DFT results

crystal, symmetry, case, lab value, method, remark, result
platinum diantimonide (PtSb2), "Fm-3m, cubic", -, "PtSb2 (Pa-3): formation enthalpy = -159.6 kJ/mol (powder, high-temperature direct synthesis calorimetry)", WC, -, ΔE_f -0.27 eV atom⁻¹
WMoVC3, "P-6, hexagonal", -, -, PET-OMat-S (machine-learned potential), -, bulk elastic modulus 342 GPa
MoPt2-type CrNi2, -, -, "a = 2.508 Å (polycrystal, synchrotron XRD, on the paper's own axes)", r2SCAN, -, volumetric mass density 8.867 g/cm3; nearest-neighbor distance averaged over all atoms 2.441 Å; lattice parameter a 2.446 Å; b lattice parameter 3.539 Å; c-axis lattice parameter 7.328 Å; mean bond length between the Cr site and its 12 nearest neighbours 2.464 Å
sodium hydrogen sulfide (NaHS), "I4/m, tetragonal", -, -, HSE06, -, calculated band-gap energy 3.89 eV
TiNbSe4, P2/m, +1% biaxial strain in the (001) plane, -, HSE06+D3(BJ), without LO-TO splitting, highest optical phonon frequency at Γ 337 cm-1
scandium tantalate (ScTaO4), "I-4m2, tetragonal", -, -, PBEsol, -, θ_D^el 427.8 K
Y2ScAlO6, "C2/m, monoclinic", -, -, HSE06, -, average nearest-neighbor distance around Sc (CN = 6) 2.070 Å; average nearest-neighbor distance around Al (CN = 6) 1.911 Å
ordered In0.5Al0.5Sb, "P-4m2, tetragonal", -, -, PET-MAD-S 1.6+D3(BJ) (machine-learned potential), -, minimum optical phonon frequency ω_min at the Γ point (imaginary modes negative) 39.19 cm-1
Sc2YAl2N5, R3m, -, -, LDA, -, ΔE_f -1.84 eV atom⁻¹
La2Ga2O2Se3S, "Pmc2_1, orthorhombic", -, -, r2SCAN, -, ΔE_f -2.06 eV atom⁻¹
MgAs2S6, "C2/m, monoclinic", -, -, MS0, doubtful: it includes the strain energy of another functional's geometry, ΔE_f -0.20 eV atom⁻¹
thortveitite-type scandium disilicate, -, +1% uniaxial strain along [001], -, r2SCAN, -, longest center-to-vertex distance in the Si coordination polyhedron 1.635 Å; mean strain normal to the load axis -0.332 %
NaAsTe2, "R3m, rhombohedral", -, -, TPSS, -, ΔE_f -0.36 eV atom⁻¹
Ge5SSeTe3, Cm, -2% biaxial strain in the (001) plane, -, HSE06, without LO-TO splitting, highest optical phonon frequency at Γ 248 cm-1
Nb5Ru, "P4/mmm, tetragonal", +1.6% uniaxial strain along [100], -, r2SCAN+rVV10, -, calculated band-gap energy 0.00 eV
AIS (AgInS2), "P3m1, trigonal", on the lattice of AgInSe2, -, r2SCAN, -, mean carrier speed at the Fermi energy 2.689 10⁵ m/s
hafnium triselenide (HfSe3), "P2_1/m, monoclinic", +0.75% shear strain between [100] and [010], -, HSE06+D3(BJ), -, calculated minimum direct band gap 1.017 eV; E_strain 0.136 meV per atom; shear component of the stress tensor 0.267 GPa
SnAs2S2Te2, "R3m, rhombohedral", -, -, LDA, -, ΔE_f -0.16 eV atom⁻¹
GaGeBi, "R-3m, rhombohedral", -, -, MACE-MPA-0 (machine-learned potential), without LO-TO splitting, highest optical phonon frequency at Γ 214 cm-1
Ta2Nb2GeSi, "P4mm, tetragonal", -, -, r2SCAN, -, ΔE_f -0.40 eV atom⁻¹
Ba2AgAs, "R3m, rhombohedral", -, -, WC, -, ΔE_f -0.70 eV atom⁻¹
Ca2CoPt3, C2/m, -, -, HSE06, -, ΔE_f -0.89 eV atom⁻¹
Y2Ag3AuIn2, "P-4m2, tetragonal", -, -, r2SCAN, -, volumetric mass density 9.182 g/cm3; nearest-neighbor distance averaged over all atoms 2.990 Å; lattice parameter a 4.921 Å; c-axis lattice parameter 6.931 Å; average nearest-neighbor distance around Ag (CN = 8) 3.011 Å; average nearest-neighbor distance around Au (CN = 8) 3.006 Å
Au3Zn, P4/mmm, -, Au3Zn (Cmce): volume = 16.26 Å³/atom (diffraction), BEEF-vdW, -, V/N 17.6 Å³ per atom
strontium orthosilicate (Sr2SiO4), "I4/mmm, tetragonal", -, -, r2SCAN, -, V/N 12.0 Å³ per atom
MgHg4STe4, I-4m2, "+1.5% biaxial strain in the (001) plane, other dimensions held", -, r2SCAN, -, nearest-neighbor distance averaged over all atoms 2.786 Å; shortest Te–neighbor distance in the first coordination shell 2.820 Å; longest center-to-vertex distance in the Te coordination polyhedron 2.871 Å
ZnAt2, P-3m1, -, -, PET-MAD-S 1.6+D3(BJ) (machine-learned potential), -, ΔE_f -0.62 eV atom⁻¹
RbSiH2, "C2, monoclinic", -, -, MACE-MPA-0 (machine-learned potential), -, minimum optical phonon frequency ω_min at the Γ point (imaginary modes negative) 56.43 cm-1
BaPdZn2, R3m, -, -, r2SCAN, -, volumetric mass density 6.392 g/cm3; nearest-neighbor distance averaged over all atoms 2.744 Å; lattice parameter a 4.456 Å; c-axis lattice parameter 16.97 Å; mean bond length between the Pd site and its 6 nearest neighbours 2.625 Å
Sb4Se4I3Cl, "Cm, monoclinic", -, -, MACE-MPA-0+D3(BJ) (machine-learned potential), -, Hill-averaged shear modulus G_H 10.07 GPa; Hill-averaged Young's modulus 25.46 GPa; maximum zone-centre phonon frequency ω_max of the modelled cell 218.5 cm-1; mixing enthalpy with respect to R-3m SbSeCl and R-3m SbSeI 5.656 meV per atom; Poisson's ratio (Voigt–Reuss–Hill average) 0.264
SnCl3, "R-3, rhombohedral", -, -, optB88-vdW, -, V/N 33.7 Å³ per atom
LaNi2BiC, "Cmcm, orthorhombic", -, -, PBEsol, -, minimum optical phonon frequency ω_min at the Γ point (imaginary modes negative) 52.57 cm-1